formula & space group & case & experiment & functional & remark & calculated band gap [eV] \\
\hline
VSnSe4 & - & 2D form, biaxial in-plane strain ε = +0.75% & - & optB86b-vdW & - & 0.00 \\
BaAlSi & No. 187 & biaxially strained by -1.5% in the (0001) plane, cell otherwise fixed & - & r2SCAN+D3(BJ) & - & 0.00 \\
CdZn3S2Se2 & No. 156 & ε_biax = -3.6% in the (0001) plane & - & GW (G₀W₀@PBE) & - & 1.26 \\
wurtzite SiGe & P63mc & - & Si0.5Ge0.5 (alloy, amorphous): optical gap = 1.45 eV (film, hydrogenated a-Si,Ge:H, about 50 at.% Ge, glow discharge, Tauc plot) & HSE06@PBE & - & 0.97 \\
WMo2VTe8 & No. 6 & biaxially strained by +2.4% in the (001) plane, cell otherwise fixed & - & LDA & - & 0.00 \\
CdZnO2 & No. 166 & - & - & HSE06 & - & 1.48 \\
Ti4InAlN2 & No. 187 & - & - & TPSS & - & 0.00 \\
Ca2Mg4AsBi3 & No. 8 & +2.4% strain applied along the [001] axis & - & HSE06@PBE & - & 0.89 \\
Ni3AgCu2Sn2 & No. 65 & ε_biax = +1.6% in the (100) plane & - & LDA & - & 0.00 \\
Ge5SiN8 & No. 166 & ε_biax = +2% in the (10-10) plane & - & HSE06@PBE & - & 3.01 \\
Hf4CN3 & No. 139 & under 8 GPa & - & BLYP & - & 0.00 \\
Ta2Mo2O11 & R-3m & at 8 GPa & - & HSE03 & - & 3.89 \\
alpha-Si3N4 & - & biaxially strained by +3% in the (0001) plane, cell otherwise fixed & unstrained Si3N4 (P31c): optical gap = 5.6 eV (powder, diffuse reflectance edge) & r2SCAN0 & - & 6.68 \\
Al3GaSb2As2 & No. 35 & biaxially strained by +3.6% in the (001) plane, cell otherwise fixed & - & PBEsol & - & 0.24 \\
Mg3SnO4 & - & sheet & - & HSE06 & - & 3.14 \\
spinel LiTi2O4 & Fd-3m & -0.75% biaxial strain in the (001) plane & - & GFN1-xTB (tight binding) & - & 0.00 \\
MoNiSi2 & Pmn21 & - & - & PBE & - & 0.00 \\
CoNiGeSi & Pmn21 & on the lattice of PdNiGeSi & - & LDA & - & 0.00 \\
Pb2SnSeTe2 & No. 44 & - & - & PBEsol & - & 0.00 \\
ZrTi4N5 & No. 166 & - & - & LDA & - & 0.00 \\
HfZrS4 & No. 59 & - & - & HSE06@PBE & - & 1.82 \\
Hf4TiC2N3 & No. 160 & -1.5% strain applied along the [0001] axis & - & PBE & - & 0.00 \\
ZrSi4C5 & No. 82 & - & - & PBEsol & - & 1.75 \\
Zn4SiGe3N8 & No. 1 & -2.4% strain applied along the [010] axis & - & revPBE+D3(BJ) & - & 2.18 \\
GaSbSeTe2 & - & 2D form & - & PBEsol & doubtful: the gap is so narrow that the bands may be crossed or inverted & 0.04 \\
Al2AsSb & No. 156 & - & - & PW91 & - & 0.37 \\
Ga2Al2PAs3 & P-4m2 & - & - & GW (G₀W₀@PBE) & - & 1.72 \\
cubic perovskite RbZnF3 & No. 221 & sheared by +0.75% between the [110] and [001] axes & - & GW (G₀W₀@PBE) & - & 7.07 \\
Al2PAs & No. 160 & ε_biax = -2% in the (0001) plane & - & r2SCAN & - & 1.48 \\
LiAlPb2O6 & No. 25 & - & - & PBE & - & 0.00 \\
hexagonal WN & No. 187 & ε_biax = -0.5% in the (11-20) plane & - & revPBE & - & 0.00 \\
In3Ga2AlN6 & No. 8 & under 8 GPa & - & PBE & - & 0.75 \\